First-principles data

## orthorhombic HILa2Se2 (Pmm2), -1% (100) biaxial strain
GGA-PBEsol results
a-axis lattice constant: 4.021 Å
unit-cell edge length b: 4.056 Å
lattice parameter c: 9.559 Å
D_calc: 6.004 g/cm^3
⟨dNN⟩: 2.679 Å
distance from lanthanum to the closest atom in its first coordination shell: 2.249 Å

## tetragonal PtSiZr (P4222), uniaxial strain ε = +0.5% along [100]
GGA-PBEsol results
lattice parameter c: 6.015 Å
D_calc: 9.158 g/cm^3
⟨dNN⟩: 2.613 Å
distance from zirconium to the closest atom in its first coordination shell: 2.646 Å
maximum first-shell Zr–neighbour separation r_max: 3.090 Å
⟨ε⊥⟩: -0.215 %

## trigonal BaPb2S3 (P-3m1)
AM05 results
remark: doubtful
harmonic average of the effective mass of holes over crystal directions: 0.281 mₑ

## In5ScN6 (P31m)
GFN1-xTB (tight binding) results
Hill-averaged shear modulus GH: 27.15 GPa
Young's modulus (Voigt–Reuss–Hill average): 73.19 GPa
C11: 133.1 GPa
C12: 69.55 GPa
C13: 48.30 GPa
C33: 125.3 GPa

## MgSnZn2O4 (P-42m), +0.8% uniaxial strain along [001]
MACE-MPA-0+D3(BJ) (machine-learned potential) results
elastic strain energy: 0.109 meV per atom
σ_uniaxial (tensile > 0): 0.327 GPa

## rhombohedral MgN2Sn (R3m)
GGA-PBE results
enthalpy of formation: -0.21 eV per atom

## rhombohedral ordered Cd0.25Zn0.75S0.75Se0.25 (R3m), +3% (0001) biaxial strain, out-of-plane dimension fixed
GGA-PBEsol results
elastic strain energy: 17.85 meV per atom
average in-plane normal stress (+ tensile, − compressive): 4.428 GPa

## SnGeSi2O8 (Cmm2), +1.6% biaxial strain in the (100) plane
r2SCAN meta-GGA results
harmonic average of the effective mass of holes over crystal directions: 1.451 mₑ

## Zr2CoNiIn (Cmmm)
PET-OMat-S (machine-learned potential) results
softest optical mode frequency at q = 0 (negative if unstable): 95.25 cm⁻¹

## tetragonal ordered W0.5Mo0.5O3 (P4/mmm), P4/mmm site ordering, fraction of unlike pairs = 67%
r2SCAN meta-GGA results
total-energy difference E − E(ordered Fm-3m): -0.431 meV per atom

## AlAs, uniaxial strain ε = +3% along [001]
GGA-PBE results
softest optical mode frequency at q = 0 (negative if unstable): 340.4 cm⁻¹
average ε∞: 9.719
measured: unstrained AlAs (zincblende, F-43m): electronic permittivity = 8.16

## hexagonal AlTaTe4 (P-6m2)
GGA-PBE results
remark: doubtful: it includes the strain energy of another functional's geometry
enthalpy of formation: -0.17 eV per atom

## GeSi2N4 (P21/m), +1% biaxial strain in the (001) plane
GGA-PBE results
theoretical bandgap: 3.37 eV

## trigonal ordered In0.75Sc0.25N (P3m1), lattice fixed to that of In3AlN4
SevenNet-l3i5 (machine-learned potential) results
Hill-averaged shear modulus GH: 43.95 GPa
Young's modulus (Voigt–Reuss–Hill average): 120.8 GPa
C11: 232.9 GPa
C12: 144.9 GPa
C13: 117.0 GPa
C33: 221.2 GPa

## AlNbC2 (P63mc), on the lattice of GaNbC2
GGA-PBE results
theoretical Eg (direct): 1.179 eV

## cubic ordered K2Te0.75Se0.25 (Pm-3m)
PBE+D3(BJ) results
softest optical mode frequency at q = 0 (negative if unstable): 57.18 cm⁻¹

## rhombohedral CN3Nb2Sc2 (R-3m), -1% (0001) biaxial strain
GGA-PBEsol results
strain along the (0001) plane normal: 0.645 %

## orthorhombic AlSi2Y2 (Immm), uniaxial strain ε = +4.5% along [010]
r2SCAN meta-GGA results
a-axis lattice constant: 4.035 Å
unit-cell edge length b: 5.955 Å
lattice parameter c: 8.668 Å
D_calc: 4.161 g/cm^3
⟨dNN⟩: 2.722 Å
distance from aluminum to the closest atom in its first coordination shell: 2.666 Å
measured: AlSi2Y2 (Immm): a = 4.05, b = 5.748, c = 8.663 Å (single crystal, single-crystal X-ray diffraction, on the paper's own axes)

## monoclinic ordered Hf0.75Zr0.25Se1.25Te0.75 (Pm)
PET-MAD-S 1.6+D3(BJ) (machine-learned potential) results
enthalpy of formation: -1.35 eV per atom

## tetragonal GaN5O14 (I-4), external pressure of 1.5 GPa
PET-OMat-S+D3(BJ) (machine-learned potential) results
mean atomic volume: 12.0 A^3/atom
measured: GaN5O14 (C2) at ambient pressure: volume = 12.78 Å³/atom (173 K, diffraction)

## monoclinic AlGaN3Y (Cm), sheared by +1.5% between the [001] and [100] axes
GGA-PBEsol results
⟨dNN⟩: 1.965 Å
distance from aluminum to the closest atom in its first coordination shell: 1.886 Å
maximum first-shell Al–neighbour separation r_max: 1.938 Å

## monoclinic ordered BaHg0.5Zn0.5O2 (P2), +4.5% (100) biaxial strain
MACE-MPA-0 (machine-learned potential) results
elastic strain energy: 22.54 meV per atom
average in-plane normal stress (+ tensile, − compressive): 4.010 GPa

## monoclinic CoHfNi2Si4 (Pm), uniaxial strain ε = +1% along [100]
GGA-PBEsol results
average DOS within approximately ±0.2 eV of the Fermi level: 0.436 states/eV per atom
elastic strain energy: 0.341 meV per atom
σ_uniaxial (tensile > 0): 1.032 GPa

## tetragonal Bi2PbTe4 (I-4m2), external pressure of 1.5 GPa
GGA-PBEsol results
a-axis lattice constant: 6.200 Å
lattice parameter c: 12.32 Å
D_calc: 7.966 g/cm^3
⟨dNN⟩: 3.074 Å
distance from tellurium to the closest atom in its first coordination shell: 3.039 Å
maximum first-shell Te–neighbour separation r_max: 3.125 Å
measured: Bi2PbTe4 (trigonal, R-3m) at ambient pressure: density = 7.92 g/cm³

## orthorhombic GeLi2O3 (Cmc21), -1.6% (001) biaxial strain
rigid-ion Morse (force field) results
mean atomic volume: 10.8 A^3/atom
measured: unstrained GeLi2O3 (Cmc21): volume = 10.66 Å³/atom (diffraction)

## tetragonal As2BaCoPd (I-4m2)
MACE-MPA-0 (machine-learned potential) results
remark: not the ground state
Hill-averaged shear modulus GH: 23.53 GPa
Young's modulus (Voigt–Reuss–Hill average): 61.70 GPa
C11: 102.1 GPa
C12: 25.63 GPa
C13: 45.37 GPa
C33: 60.19 GPa

## MoCrSb4 (P2), -2% biaxial strain in the (010) plane
GGA-PBE results
mean atomic volume: 23.1 A^3/atom

## rhombohedral BrINi (R3m), +2% (0001) biaxial strain, out-of-plane dimension fixed
DFT-LDA results
magnetic moment: 0.00 μB/atom

## hexagonal ordered Ta0.5Nb0.5N (P-6m2), uniaxial strain ε = +2% along [0001]
GGA-PBE results
a-axis lattice constant: 2.943 Å
lattice parameter c: 5.892 Å
D_calc: 11.34 g/cm^3
⟨dNN⟩: 2.247 Å
distance from nitrogen to the closest atom in its first coordination shell: 2.246 Å
maximum first-shell N–neighbour separation r_max: 2.252 Å

## Al3As2Sb (P3m1)
GGA-PBEsol results
C33: 126.9 GPa
C44: 30.40 GPa
harmonic average of the effective mass of holes over crystal directions: 0.227 mₑ

## trigonal ordered Ga0.5In0.25Al0.25Sb (P3m1)
GGA-PBEsol results
remark: doubtful
C44: 21.10 GPa
Poisson's ratio (Voigt–Reuss–Hill average): 0.311
empirical Vickers hardness estimate: 3.185 GPa
polycrystalline longitudinal sound velocity: 3.822 km s⁻¹
transverse acoustic velocity vT in polycrystalline form: 2.001 km s⁻¹
θD from elastic constants: 213.8 K

## BaPtAs (P213)
GGA-PBE results
average DOS within approximately ±0.4 eV of the Fermi level: 0.438 states/eV per atom